[PBEsol] W6C5 (space group C2/m), (010) surface, 13.7 Å film: work function Φ = 4.72 eV
[PBEsol] orthorhombic Ru (space group No. 63): electronic DOS in a window of about ±0.4 eV centered on the Fermi energy = 0.803 states/eV per atom, intraband plasma frequency ωp (isotropic average) = 8.883 eV, directionally averaged resistivity–mean free path product = 4.594 10⁻¹⁶ Ω m²; vs experiment: Ru (P63/mmc): product of resistivity and mean free path 5.06 10⁻¹⁶ Ω m² (film, by Fuchs' model, Fuchs-Sondheimer fit of resistivity against thickness)
[HSE06@PBE] orthorhombic Na2S(001) (space group No. 62), slab thickness = 12.5 Å: electron affinity = 1.77 eV
[r²SCAN+rVV10] trigonal CdHg2SeTe2(11-20) (space group No. 156), slab thickness = 6.9 Å (remark: doubtful: it includes the strain energy of another functional's geometry): E_surf = 0.31 J m⁻²